DFT results

formula & symmetry & system & experiment & theory & remark & VBM depth below vacuum [eV] \\
\hline
(11$\bar{2}$0) rhombohedral InAlZnO$_4$ surface & No. 160 & 8.2-Å-thick slab & - & GGA-PBE & - & 6.05 \\
(10$\bar{1}$0) trigonal ordered In$_{0.5}$Ga$_{0.5}$AlO$_3$ surface & No. 164 & 5.5-Å-thick slab & - & GGA-PBEsol & - & 6.34 \\
(11$\bar{2}$0) trigonal BAlN$_2$ surface & No. 156 & 4.3-Å-thick slab & - & GGA-PBEsol & - & 4.97 \\
monoclinic HfSnS$_4$ & No. 12 & atomically thin sheet, 3 monolayers & - & GGA-PBEsol & - & 6.58 \\
(110) cubic CdSe surface & No. 216 & 6.6-Å-thick slab & CdSe (wurtzite, P63mc): ionisation energy 6.62 eV ((110) face, photothreshold) & HSEsol & - & 6.30 \\
trigonal BiAlS$_3$ & No. 156 & atomically thin sheet, 1-layer & - & r²SCAN+D4 & doubtful & 5.24 \\
3R-MoS2 & R3m & sheet, 1 layer & MoS2 (2H monolayer, P63/mmc): ionisation energy 6.02 eV (monolayer, UPS) & DFT-LDA & - & 6.16 \\
2H-SiC & P63mc & (10-10) surface, 10.7 Å film, hydrogen-capped & - & HSE06@PBE & - & 5.56 \\
rutile MgF2 & P42/mnm & (001) surface, 4.5 Å film & - & r²SCAN & - & 7.93 \\
CdZnTe2 & R3m & (11-20) surface, 6.8 Å film & - & GGA-PBE & - & 5.28 \\
(100) monoclinic AlGaO$_3$ surface & No. 12 & 15.7-Å-thick slab & - & GGA-PBE & - & 6.89 \\
rhombohedral ordered AlTe$_{0.5}$Se$_{0.5}$ & No. 160 & atomically thin sheet, 4 monolayers & - & PBE+D3(BJ) & doubtful & 4.72 \\
(010) orthorhombic BaAg$_2$TiS$_4$ surface & No. 23 & 10.5-Å-thick slab & - & r²SCAN & - & 5.65 \\
SbPO4 & - & sheet & - & r²SCAN & - & 6.99 \\
(11$\bar{2}$0) rhombohedral InGaMgO$_4$ surface & No. 160 & 8.4-Å-thick slab & - & r²SCAN & - & 6.24 \\
trigonal MoSeTe & No. 164 & atomically thin sheet, 1-layer & - & DFT-LDA & doubtful & 5.00 \\
monoclinic ordered GeS$_{0.5}$Se$_{0.5}$ & No. 11 & atomically thin sheet, 1-layer & GeS0.5Se0.5 (alloy, Pnma): ionisation energy 5.6 eV (XPS) & PW91 & - & 4.66 \\
(010) monoclinic FeTi$_2$P$_2$Cl$_2$ surface & No. 8 & 8.2-Å-thick slab & - & GGA-PBE & doubtful & 4.39 \\
rhombohedral CdCl$_2$ & No. 166 & atomically thin sheet, 4 monolayers & - & vdW-DF-cx & - & 7.87 \\
GaTe & - & atomically thin sheet & - & GGA-PBE & - & 5.30 \\
orthorhombic PbSnNF & No. 25 & atomically thin sheet, 1-layer & - & DFT-LDA & doubtful & 5.13 \\
(11$\bar{2}$0) trigonal Ga$_3$PAsSb surface & No. 156 & 6.1-Å-thick slab & - & DFT-LDA & - & 5.20 \\
(100) tetragonal CdZn$_2$S$_2$Se surface & No. 119 & 5.9-Å-thick slab & - & HSE06@PBE & - & 6.41 \\
(001) monoclinic AlNO$_4$ surface & No. 4 & 7.9-Å-thick slab & - & PW91 & - & 8.27 \\
(11$\bar{2}$0) trigonal Ga$_2$AlP$_2$Sb surface & No. 156 & 8.1-Å-thick slab & - & HSE03 & - & 5.32 \\
(100) monoclinic Mg$_5$CdO$_6$ surface & No. 12 & 13.9-Å-thick slab & - & DFT-LDA & - & 4.78 \\
(11$\bar{2}$0) trigonal Al$_3$PAs$_2$ surface & No. 156 & 4.0-Å-thick slab & - & PBE+D3 & - & 5.74 \\
hexagonal ordered In$_{0.5}$Ga$_{0.5}$Se & No. 186 & atomically thin sheet, 4 monolayers & - & optB86b-vdW & doubtful & 5.15 \\
(010) monoclinic ordered In$_{0.25}$Ga$_{0.75}$As surface & No. 8 & 4.1-Å-thick slab & - & GGA-PBE & - & 5.37 \\
α-quartz SiO2 & P3121 & (10-10) surface, 10.0 Å film & SiO2 (amorphous): ionisation energy 9.4 eV & GGA-PBE & - & 7.81 \\
(010) monoclinic ordered Cd$_{0.5}$Zn$_{0.5}$O surface & No. 8 & 5.1-Å-thick slab & - & GGA-PBE & - & 5.67 \\
(100) tetragonal YAgTe$_2$ surface & No. 113 & 6.9-Å-thick slab & - & GGA-PBEsol & - & 5.38 \\